DFT results

At the MGGAC level, the (001) surface of Zr3Sn (Cmcm) (5.1 Å film) shows a work function of 4.07 eV.
According to r²SCAN, ordered CdSe$_{0.25}$Te$_{0.75}$ (Amm2, #38) has a θ$_{D}$ from the mean sound velocity of 165.3 K.
According to PBEsol, a neutral Ge antisite on the In site in BaInGe (P3m1, #156) (supercell size: 27 atoms) has a N(E) within ~0.4 eV of E$_{F}$ of 0.464 states/eV per atom.
At the HSE06 level, the (110) surface of KAuC2 (P4/mmm) (14.9 Å film) shows a calculated minimum direct energy gap of 2.835 eV.
At the r2SCAN+D4 level, the (11$\bar{2}$0) facet of RbGaSbH (P3m1, #156) (film 4.4 angstroms in thickness) (remark: doubtful: it includes the strain energy of another functional's geometry) shows a surface formation energy of 0.41 J/m².
According to r²SCAN, the (100) facet of BaAgCuSb$_{2}$ (P4/nmm, #129) (film 4.7 angstroms in thickness) has a mean nearest-neighbor separation of 2.812 angstrom, a vertical distance between the film's topmost and bottommost nuclei of 2.885 angstrom and a shortest interatomic distance d$_{min}$ of 2.625 angstrom.
According to HSE06, a neutral Ga vacancy (site 1 of 2) in Ga2AlBP4 (P3m1) (32-atom cell, from the pure elements) (remark: doubtful: it includes the strain energy of another functional's geometry) has a formation energy E$_{f}$ of 4.48 eV.
According to PET-OMAD-S (machine-learned potential), Ca3PdAl3Ge2 (P-62m) has a volume per atom of 19.9 Å^3/atom.
According to MS-PBEl, a sheet of Sn$_{3}$S$_{4}$Se$_{2}$ (R3, #146) (2-layer) (remark: doubtful) has an E$_{vac}$ − E$_{VBM}$ of 6.21 eV.
At the r²SCAN level, La$_{9}$ScSn$_{2}$ (P4/mmm, #123) shows an a-axis lattice constant of 5.057 angstrom and a c-axis length of 15.38 angstrom.
At the r²SCAN level, Fe$_{4}$Al$_{3}$ (I4/mmm, #139) shows a magnetic moment of 1.33 μB/atom.
According to r²SCAN, the (100) facet of Li$_{2}$MnTeO$_{6}$ (C2, #5) (film 7.1 angstroms in thickness) has an electron affinity (EA) of 5.68 eV.
At the HSE06 level, LaFe$_{2}$C$_{2}$ (Fddd, #70) (remark: doubtful: it includes the strain energy of another functional's geometry) shows an E$_{form}$ of 0.38 eV atom⁻¹.
At the PBEsol level, a neutral Co-on-Al antisite (next to 6 Al, 2 Co, 4 Ni and 2 Rh) in RhCoNi4Al6 (Pmm2) (24-atom cell) (remark: doubtful) shows a total spin moment per cell of 2.921 μ_B.
At the optB88-vdW level, the Al_{Pt}[0] defect in SrPtCuAl5 (No. 44) (32-atom cell, μi = μi(pure element)) (remark: doubtful: it includes the strain energy of another functional's geometry) shows a formation energy E$_{f}$ of 2.85 eV.
According to HSE06, CsPbCO3F (P-6m2) has an a-axis lattice constant of 5.442 angstrom and a c-axis length of 5.005 angstrom. In the lab, CsPbCO3F (P-6m2) shows a = 5.393, c = 5.116 Å (single crystal, 213 K, single-crystal X-ray diffraction).